First-principles data

CaRhNiSi2 (I-4m2), +2.4% uniaxial strain along [110]; HSEsol; computed band gap: 0.00 eV
Ti4WRu (P4/mmm); HSE12s; mean density of states in a window of roughly ±0.2 eV centred on E$_F$: 1.208 states/eV per atom
monoclinic NaLiZnGeSe$_4$ (Pc); PBEsol+D3(BJ); computed band gap: 1.72 eV
monoclinic SiO$_2$ (P2$_1$/c), -1.6% biaxial strain in the (001) plane; optPBE-vdW; average volume per atom: 13.7 Å³ per atom; vs expt.: unstrained SiO2 (P3221): volume 12.55 Å³/atom (diffraction)
orthorhombic Ca$_2$HgF$_6$ (Immm), +1.2% biaxial strain in the (001) plane; HSE; computed band gap: 5.11 eV
tetragonal CaMgLaAg (P4mm); HSE; heat of formation: -0.19 eV per atom
tetragonal ZrSi$_3$C$_4$ (P$\bar{4}$m2); GLLB-SC; m$_e$*: 0.40 mₑ
InGaAl2Sb4 (P-4m2); DFT-LDA; heat of formation: -0.15 eV per atom
hexagonal NbPdGe (P$\bar{6}$m2); DFT-LDA; mean density of states in a window of roughly ±0.2 eV centred on E$_F$: 0.737 states/eV per atom
cubic MnAu$_2$Ga (Fm$\bar{3}$m); HSE; heat of formation: -0.28 eV per atom
rhombohedral KLi$_2$As (R$\bar{3}$m), on the lattice of KLi2P; HSE; computed band gap: 1.03 eV
wurtzite BeO, +6.75% shear strain between [1-100] and [11-20]; GGA-PBEsol; static dielectric constant ε$_0$: 7.2; vs expt.: unstrained BeO (P63mc): static permittivity 6.6